Simulation summary

| formula | symmetry | theory | remark | magnetic moment [μB/atom] | experiment |
|---|---|---|---|---|---|
| K4Fe3F12 | R-3m | r2SCAN+U | the magnetic order is undecided | 0.32 | net moment 0.285 μB/atom (at 10 K, by magnetisation and neutron diffraction, on a powder) |
| LaTe3 | Cmcm | r2SCAN+D4 | - | 0.00 | - |
| Bi6TiO8(PO4)2 | C2 | HSE06 | - | 0.00 | - |
| Fe2Ga | Pnma, no. 62 | r²SCAN | - | 1.67 | - |